With CHGNet 0.3.0 (machine-learned potential), we obtain for 14H-SiC (+1% biaxial strain in the (10-10) plane) an energy difference ΔE with respect to the unstrained lattice of 1.667 meV per atom and a half-trace of the in-plane stress tensor (compression negative) of 2.806 GPa.
With PBE+D3(BJ), we obtain for W2Re2Se7Te (Pm) (-1.5% uniaxial strain along [100]) a cell parameter a of 5.727 angstrom, a b lattice parameter of 3.252 angstrom, a c lattice constant of 13.02 angstrom, a ρ$_{calc}$ of 9.728 g cm⁻³, a mean nearest-neighbour distance of 2.537 angstrom and a shortest bond length from Se to its first coordination sphere of 2.481 angstrom.
With PBE+U, we obtain for NaLi3Ni4O8 (C2/m) a total magnetic moment per atom of 0.25 μ_B/atom.
With r2SCAN meta-GGA, we obtain for TaReS$_{2}$Se$_{2}$ (P3m1) an average DOS within approximately ±0.2 eV of the Fermi level of 0.682 states/eV per atom.
Calculations on zinc-blende GaN (+0.5% uniaxial strain along [111]) with revPBE yield a volume per atom of 12.4 A^3/atom. Experimentally, unstrained GaN (P63mc) has a volume of 11.52 Å³/atom (diffraction).
Calculations on SnGePb4 (P3m1) with r2SCAN meta-GGA yield an average DOS within approximately ±0.2 eV of the Fermi level of 0.200 states/eV per atom, a polycrystalline shear modulus in the Voigt-Reuss-Hill approximation of 14.51 GPa, a VRH Young's modulus of 38.18 GPa, an elastic stiffness c11 of 55.28 GPa, an elastic stiffness c12 of 22.41 GPa and an elastic stiffness c13 of 24.17 GPa.
With DFT (PBEsol), we obtain for Nb$_{4}$SbAsN$_{2}$ (Pc) a volume per atom of 15.2 A^3/atom.
Calculations on ZrTaVSi$_{6}$ (P2) (-0.75% uniaxial strain along [010]) with DFT (PBE) yield an average DOS within approximately ±0.2 eV of the Fermi level of 0.272 states/eV per atom, an energy difference ΔE with respect to the unstrained lattice of 1.072 meV per atom and an applied uniaxial stress (σ > 0 for tension) of -2.986 GPa.